Calculated properties

formula, symmetry, theory, result
Cs2LiCeCl6 elpasolite, -, "the Hubbard-I limit (on PBEsol, with multiplets scaled to measurement)", valency of the f-element ion within the Hubbard-I approximation 3; valence-band-to-f charge-transfer energy in the Hubbard-I approximation 6.1 eV
CaNd3ON3, P4/mmm, "the Hubbard-I limit (on PBEsol, with multiplets scaled to measurement)", valency of the f-element ion within the Hubbard-I approximation 3; valence-band-to-f charge-transfer energy in the Hubbard-I approximation 4.3 eV
orthorhombic Eu3Rh8B6, "Fmmm, no. 69", "the Hubbard-I limit (on PBEsol, with multiplets scaled to measurement)", valency of the f-element ion within the Hubbard-I approximation 2
rhombohedral YbTiN2, "R-3m, no. 166", "the Hubbard-I limit (on PBEsol, with multiplets scaled to measurement)", valency of the f-element ion within the Hubbard-I approximation 3; valence-band-to-f charge-transfer energy in the Hubbard-I approximation 1.3 eV
monoclinic Nd2Ti3O9, "C2/m, no. 12", "the Hubbard-I limit (on PBEsol, with multiplets scaled to measurement)", valency of the f-element ion within the Hubbard-I approximation 3; valence-band-to-f charge-transfer energy in the Hubbard-I approximation 5.1 eV
monoclinic SmTaO4 (samarium orthotantalate), "P2_1/c, no. 14", "the Hubbard-I limit (on PBEsol, with multiplets scaled to measurement)", valency of the f-element ion within the Hubbard-I approximation 3; valence-band-to-f charge-transfer energy in the Hubbard-I approximation 4.5 eV
orthorhombic NdOs2B2, "Fddd, no. 70", "the Hubbard-I limit (on PBEsol, with multiplets scaled to measurement)", valency of the f-element ion within the Hubbard-I approximation 3; valence-band-to-f charge-transfer energy in the Hubbard-I approximation 2.9 eV